DFT results

With r²SCANh, we obtain for ZrHgSe2 [R3m] a computed Eg of 0.95 eV.

Calculations on tetragonal Al3CuTi [I4mm, No. 107] with optB88-vdW yield a computed Eg of 0.00 eV.

Calculations on rhombohedral Zr3N4 [R-3m, No. 166] ((0001) in-plane biaxial strain of +1.6%) with HSE yield a computed Eg of 1.96 eV. In experiments on unstrained Zr3N4 (phase not stated), the band gap is 2.2 eV (approximate value).

With HSE, we obtain for CrNi5 [F-43m] (remark: not the ground state) a computed Eg of 0.00 eV.

With DFT-LDA, we obtain for orthorhombic In2Sr [Imma, No. 74] a computed Eg of 0.00 eV.

Calculations on tetragonal Zr4Te3Se [I4mm, No. 107] with HSE06+D3(BJ) yield a computed Eg of 0.00 eV.

Calculations on monoclinic Ga5P3As2 [Cm, No. 8] (2 GPa) with r²SCAN yield a computed Eg of 1.64 eV. Experiment gives GaAs0.4P0.6 (alloy, F-43m) at ambient pressure a band gap of 2.1 eV (300 K).

With r²SCAN, we obtain for monoclinic Pt5Ir [P2/m, No. 10] a computed Eg of 0.00 eV.